Calculated properties

With HSE06, we obtain for orthorhombic Ba$_{2}$BiKO$_{5}$ (Immm) a theoretical min. direct gap of 3.114 eV.
With TASK, we obtain for rhombohedral Ag$_{3}$As$_{2}$Na$_{3}$ (R-3m) (+2.4% [1-100] uniaxial strain) a theoretical min. direct gap of 1.388 eV.
With WC, we obtain for monoclinic AgBiCsRb (P2$_{1}$/m) a theoretical min. direct gap of 0.724 eV.
Calculations on rhombohedral Sb$_{2}$SnTe$_{4}$ (R-3m) with vdW-DF-cx yield a theoretical min. direct gap of 0.234 eV.
With DD-r2SCANH, we obtain for α-quartz germanium oxide (P3$_{1}$21) a theoretical min. direct gap of 7.551 eV. Experimentally, it has a band gap of 6.6 eV (hexagonal, quartz type).
With DSH, we obtain for triclinic C$_{32}$H$_{16}$B$_{2}$Co$_{2}$O$_{8}$ (P-1) (under uniaxial strain of +3.6% in the [100] direction, other dimensions fixed) a theoretical min. direct gap of 4.396 eV.
With DD-r2SCANH, we obtain for triclinic C$_{6}$H$_{7}$FO$_{3}$ (P1) (under 4 GPa pressure) a theoretical min. direct gap of 9.132 eV.
With HSE06, we obtain for stannite-type Cu$_{2}$SiTe$_{4}$Zn ((110) biaxial strain, ε = +3%) a theoretical min. direct gap of 0.880 eV. When unstrained Cu2SiTe4Zn (tetragonal, I-42m) is measured, the band gap is 1.47 eV.
Calculations on trigonal Sb$_{4}$SnTe$_{7}$ (P-3m1) with HSE06 yield a theoretical min. direct gap of 0.431 eV.
Calculations on tetragonal Na$_{2}$PTe$_{4}$Tl (I-42m) with HSE06 yield a theoretical min. direct gap of 1.394 eV and a harmonic average of the effective mass of holes over crystal directions of 0.687 m₀.
With DD-r2SCANH, we obtain for C8H6Se2 (P21/c) a theoretical min. direct gap of 4.471 eV.
Calculations on Li2CdSiSe3Te (Cm) (at 0.5 GPa) with PBEsol yield a theoretical min. direct gap of 1.535 eV.
With HSEsol, we obtain for SrTaH7 (P21/m) (at 6 GPa) a theoretical min. direct gap of 2.158 eV.
With HSE06, we obtain for monoclinic Hg$_{3}$MgSe$_{4}$ (C2/m) a theoretical min. direct gap of 1.241 eV.
Calculations on keatite (SiO2) (P43212) (-4.5% uniaxial strain along [110], other dimensions held) with HSE06 yield a theoretical min. direct gap of 7.580 eV. In experiments on unstrained SiO2 (P42/mnm), the optical gap is 8.75 eV (single crystal, 290 K, optical absorption threshold).
With HSEsol, we obtain for rock salt zinc(II) oxide (Fm-3m) (-1.5% [111] uniaxial strain) a theoretical min. direct gap of 3.813 eV. Experimentally, unstrained ZnO (P63mc) has a band gap of 3.2 eV (bulk).